{"formula": "Al5Cu", "sg": "C2/m", "xc": "EAM (force field)", "shear modulus (Hill average) [GPa]": 36.14, "Young's modulus (Hill average) [GPa]": 96.22, "Poisson's ratio (Hill average)": 0.331, "longitudinal speed of sound in a polycrystal [km/s]": 6.439, "transverse speed of sound in a polycrystal [km/s]": 3.233, "elastic Debye temperature [K]": 429.4}
{"formula": "Li4BaSr3P4", "sg": "C2/m", "xc": "PBEsol", "shear modulus (Hill average) [GPa]": 36.17, "Young's modulus (Hill average) [GPa]": 86.11, "highest zone-centre vibration of the computed cell [cm⁻¹]": 419.1, "energy of mixing from LiBaP and LiSrP in the P63/mmc structure [meV/atom]": 4.885, "Poisson's ratio (Hill average)": 0.190, "longitudinal speed of sound in a polycrystal [km/s]": 5.261}
{"formula": "ZrPt4Sn", "sg": "F-43m", "xc": "MACE-MPA-0 (machine-learned potential)", "shear modulus (Hill average) [GPa]": 49.55, "Young's modulus (Hill average) [GPa]": 136.3, "elastic constant C11 [GPa]": 224.8, "elastic constant C12 [GPa]": 160.9, "elastic constant C44 [GPa]": 66.44, "Poisson's ratio (Hill average)": 0.375}
{"formula": "ordered Na1.5Rb0.5AgBi", "sg": "Pm", "xc": "PBEsol", "shear modulus (Hill average) [GPa]": 9.25, "Young's modulus (Hill average) [GPa]": 24.22, "Poisson's ratio (Hill average)": 0.310, "longitudinal speed of sound in a polycrystal [km/s]": 2.479, "transverse speed of sound in a polycrystal [km/s]": 1.302}
{"formula": "CaHOAt", "sg": "C2/m", "xc": "PET-MAD-S 1.6 (machine-learned potential)", "shear modulus (Hill average) [GPa]": 10.37, "Young's modulus (Hill average) [GPa]": 27.13, "Poisson's ratio (Hill average)": 0.308, "longitudinal speed of sound in a polycrystal [km/s]": 2.771, "transverse speed of sound in a polycrystal [km/s]": 1.459, "elastic Debye temperature [K]": 171.4}
{"formula": "Na3Fr2ICl4", "sg": "Cm", "xc": "r2SCAN", "shear modulus (Hill average) [GPa]": 6.28, "Young's modulus (Hill average) [GPa]": 16.55, "energy of mixing from Fr2Na3I5 and Fr2Na3Cl5 in the C2/m structure [meV/atom]": 16.70, "Poisson's ratio (Hill average)": 0.318, "longitudinal speed of sound in a polycrystal [km/s]": 2.489, "transverse speed of sound in a polycrystal [km/s]": 1.287}
{"formula": "GaTlLi2Te4", "sg": "I-4", "xc": "PET-OMat-S (machine-learned potential)", "shear modulus (Hill average) [GPa]": 11.26, "Young's modulus (Hill average) [GPa]": 29.24, "elastic constant C11 [GPa]": 32.84, "elastic constant C12 [GPa]": 18.79, "elastic constant C13 [GPa]": 19.69, "elastic constant C33 [GPa]": 35.66}
{"formula": "ordered Ga0.2Sc0.4Al0.4N", "sg": "C2", "xc": "PET-MAD-S 1.6 (machine-learned potential)", "shear modulus (Hill average) [GPa]": 75.02, "Young's modulus (Hill average) [GPa]": 196.7, "highest zone-centre vibration of the computed cell [cm⁻¹]": 708.1, "energy of mixing from GaAl4N5 and GaSc4N5 in the I-4 structure [meV/atom]": 39.88, "Poisson's ratio (Hill average)": 0.311, "longitudinal speed of sound in a polycrystal [km/s]": 8.393}
{"formula": "SrLi6F8", "sg": "R-3", "xc": "PBEsol", "shear modulus (Hill average) [GPa]": 25.59, "Young's modulus (Hill average) [GPa]": 66.87, "elastic constant C11 [GPa]": 99.29, "elastic constant C12 [GPa]": 43.68, "elastic constant C13 [GPa]": 37.28}
{"formula": "TiSi5C6", "sg": "P3m1", "xc": "PET-MAD-S 1.6 (machine-learned potential)", "shear modulus (Hill average) [GPa]": 139.5, "Young's modulus (Hill average) [GPa]": 339.5, "elastic constant C11 [GPa]": 435.5, "elastic constant C12 [GPa]": 106.9, "elastic constant C13 [GPa]": 61.71, "elastic constant C33 [GPa]": 467.1}
{"formula": "SnCuInS3", "sg": "P21/m", "xc": "SevenNet-l3i5 (machine-learned potential)", "shear modulus (Hill average) [GPa]": 12.39, "Young's modulus (Hill average) [GPa]": 33.12, "Poisson's ratio (Hill average)": 0.336, "longitudinal speed of sound in a polycrystal [km/s]": 3.130, "transverse speed of sound in a polycrystal [km/s]": 1.555, "elastic Debye temperature [K]": 187.6}
{"formula": "Sn2ZrS4Se2", "sg": "Cm", "xc": "PET-OMat-S+D3(BJ) (machine-learned potential)", "shear modulus (Hill average) [GPa]": 17.36, "Young's modulus (Hill average) [GPa]": 43.86, "Poisson's ratio (Hill average)": 0.263}
{"formula": "VWN2", "sg": "Pmm2", "xc": "PET-OMAD-S (machine-learned potential)", "shear modulus (Hill average) [GPa]": 185.2, "Young's modulus (Hill average) [GPa]": 469.9, "Poisson's ratio (Hill average)": 0.269, "longitudinal speed of sound in a polycrystal [km/s]": 7.056, "transverse speed of sound in a polycrystal [km/s]": 3.969, "elastic Debye temperature [K]": 625.6}
{"formula": "GaRbBr2Cl", "sg": "P-1", "xc": "PBEsol", "shear modulus (Hill average) [GPa]": 3.22, "Young's modulus (Hill average) [GPa]": 8.52, "highest zone-centre vibration of the computed cell [cm⁻¹]": 337.1, "energy of mixing from RbGaCl3 and RbGaBr3 in the C2/m structure [meV/atom]": -0.605, "Poisson's ratio (Hill average)": 0.321, "longitudinal speed of sound in a polycrystal [km/s]": 1.904}
{"formula": "Ga5In2Sb7", "sg": "I-4m2", "xc": "PET-OMAD-S (machine-learned potential)", "shear modulus (Hill average) [GPa]": 23.58, "Young's modulus (Hill average) [GPa]": 60.34, "elastic constant C11 [GPa]": 83.11, "elastic constant C12 [GPa]": 18.45, "elastic constant C13 [GPa]": 35.20, "elastic constant C33 [GPa]": 66.26}
{"formula": "loellingite FeAs2", "case": "pressurized to 4 GPa", "xc": "PET-OMAD-S (machine-learned potential)", "shear modulus (Hill average) [GPa]": 90.21, "Young's modulus (Hill average) [GPa]": 227.9, "Poisson's ratio (Hill average)": 0.263, "longitudinal speed of sound in a polycrystal [km/s]": 5.955, "transverse speed of sound in a polycrystal [km/s]": 3.376, "elastic Debye temperature [K]": 459.5, "measured": "FeAs2 (Pnnm) at ambient pressure: Debye temperature 510 K (single crystal, calorimetric, specific heat)"}
{"formula": "TaAu3Se4", "sg": "P-43m", "xc": "PET-OMAD-S (machine-learned potential)", "shear modulus (Hill average) [GPa]": 17.45, "Young's modulus (Hill average) [GPa]": 44.87, "elastic constant C11 [GPa]": 63.63, "elastic constant C12 [GPa]": 20.59, "elastic constant C44 [GPa]": 15.16, "Poisson's ratio (Hill average)": 0.286}
{"formula": "ordered TiIn0.2Al0.8", "sg": "P4/mmm", "xc": "PET-MAD-S 1.6 (machine-learned potential)", "shear modulus (Hill average) [GPa]": 66.19, "Young's modulus (Hill average) [GPa]": 165.1, "elastic constant C11 [GPa]": 206.3, "elastic constant C12 [GPa]": 38.25, "elastic constant C13 [GPa]": 83.25, "elastic constant C33 [GPa]": 158.7}
{"formula": "Ga2AgY3", "sg": "P4/mmm", "xc": "PET-OMat-S (machine-learned potential)", "shear modulus (Hill average) [GPa]": 25.90, "Young's modulus (Hill average) [GPa]": 68.41, "elastic constant C11 [GPa]": 76.59, "elastic constant C12 [GPa]": 55.43, "elastic constant C13 [GPa]": 56.83, "elastic constant C33 [GPa]": 81.53}
{"formula": "Zr2CAs", "sg": "R3m", "xc": "PET-MAD-S 1.6 (machine-learned potential)", "shear modulus (Hill average) [GPa]": 99.42, "Young's modulus (Hill average) [GPa]": 244.1, "elastic constant C11 [GPa]": 256.4, "elastic constant C12 [GPa]": 68.43, "elastic constant C13 [GPa]": 103.4, "elastic constant C33 [GPa]": 290.3}
{"formula": "ordered SrS0.2Se0.8", "sg": "I4/mmm", "xc": "MACE-MPA-0 (machine-learned potential)", "shear modulus (Hill average) [GPa]": 29.19, "Young's modulus (Hill average) [GPa]": 71.53, "elastic constant C11 [GPa]": 80.15, "elastic constant C12 [GPa]": 32.54, "elastic constant C13 [GPa]": 17.32, "elastic constant C33 [GPa]": 96.08}
{"formula": "Sc2MgSiO6", "sg": "R-3", "xc": "PBEsol", "shear modulus (Hill average) [GPa]": 92.84, "Young's modulus (Hill average) [GPa]": 231.2, "elastic constant C11 [GPa]": 334.4, "elastic constant C12 [GPa]": 129.2, "elastic constant C13 [GPa]": 53.11}
{"formula": "BaRh2GeP", "sg": "I4mm", "xc": "PET-OMAD-S (machine-learned potential)", "shear modulus (Hill average) [GPa]": 39.24, "Young's modulus (Hill average) [GPa]": 100.7, "elastic constant C11 [GPa]": 154.5, "elastic constant C12 [GPa]": 86.96, "elastic constant C13 [GPa]": 53.17, "elastic constant C33 [GPa]": 73.34}
{"formula": "ordered CsAsTe0.5S0.5Se2", "sg": "P1", "xc": "r2SCAN", "shear modulus (Hill average) [GPa]": 3.36, "Young's modulus (Hill average) [GPa]": 9.13, "Poisson's ratio (Hill average)": 0.360, "longitudinal speed of sound in a polycrystal [km/s]": 1.942, "transverse speed of sound in a polycrystal [km/s]": 0.909}
{"formula": "InAlGa2As2Sb2", "sg": "Pm", "xc": "PET-OMAD-S (machine-learned potential)", "shear modulus (Hill average) [GPa]": 27.08, "Young's modulus (Hill average) [GPa]": 69.53, "highest zone-centre vibration of the computed cell [cm⁻¹]": 327.4, "energy of mixing from InGa3As2Sb2 and InAl3As2Sb2 in the Pm structure [meV/atom]": 1.950, "Poisson's ratio (Hill average)": 0.284, "Vickers hardness (empirical estimate) [GPa]": 4.088}
{"formula": "TiTa3C2", "sg": "Pm", "xc": "PET-OMAD-S (machine-learned potential)", "remark": "doubtful: the cell is unstable against strain in DFT", "shear modulus (Hill average) [GPa]": 109.5, "Young's modulus (Hill average) [GPa]": 279.3, "Poisson's ratio (Hill average)": 0.276, "longitudinal speed of sound in a polycrystal [km/s]": 5.272, "transverse speed of sound in a polycrystal [km/s]": 2.934, "elastic Debye temperature [K]": 409.8}
{"formula": "MnPd2Pt", "sg": "P4/mmm", "xc": "MACE-MPA-0 (machine-learned potential)", "shear modulus (Hill average) [GPa]": 65.01, "Young's modulus (Hill average) [GPa]": 172.5, "elastic constant C11 [GPa]": 214.6, "elastic constant C12 [GPa]": 133.7, "elastic constant C13 [GPa]": 142.9, "elastic constant C33 [GPa]": 228.6}
{"formula": "In7P2As2Sb3", "sg": "R3m", "xc": "PBEsol", "shear modulus (Hill average) [GPa]": 22.98, "Young's modulus (Hill average) [GPa]": 59.91, "elastic constant C11 [GPa]": 84.64, "elastic constant C12 [GPa]": 36.76, "elastic constant C13 [GPa]": 29.95, "elastic constant C33 [GPa]": 95.25}
{"formula": "ordered Al0.25In0.75OCl", "sg": "Fmm2", "xc": "SevenNet-0+D3(BJ) (machine-learned potential)", "shear modulus (Hill average) [GPa]": 19.96, "Young's modulus (Hill average) [GPa]": 49.68, "highest zone-centre vibration of the computed cell [cm⁻¹]": 622.9, "energy of mixing from InOCl and AlOCl in the Pmmn structure [meV/atom]": 28.05, "Poisson's ratio (Hill average)": 0.244}
{"formula": "Hg6S2TeSe3", "sg": "P1", "xc": "PBEsol", "shear modulus (Hill average) [GPa]": 14.45, "Young's modulus (Hill average) [GPa]": 39.66, "highest zone-centre vibration of the computed cell [cm⁻¹]": 256.0, "energy of mixing from Hg3SSe2 and Hg3STe2 in the Cc structure [meV/atom]": 3.339, "Poisson's ratio (Hill average)": 0.373, "longitudinal speed of sound in a polycrystal [km/s]": 2.997}
{"formula": "ThZnN2", "sg": "Pmmn", "xc": "PET-OMat-S+D3(BJ) (machine-learned potential)", "shear modulus (Hill average) [GPa]": 44.68, "Young's modulus (Hill average) [GPa]": 117.4, "highest zone-centre vibration of the computed cell [cm⁻¹]": 585.6, "Poisson's ratio (Hill average)": 0.314, "longitudinal speed of sound in a polycrystal [km/s]": 4.321, "transverse speed of sound in a polycrystal [km/s]": 2.252}
{"formula": "CuNiCa", "sg": "Imma", "xc": "PET-OMat-S (machine-learned potential)", "shear modulus (Hill average) [GPa]": 33.58, "Young's modulus (Hill average) [GPa]": 88.39, "Poisson's ratio (Hill average)": 0.316, "longitudinal speed of sound in a polycrystal [km/s]": 4.755, "transverse speed of sound in a polycrystal [km/s]": 2.465, "elastic Debye temperature [K]": 324.2}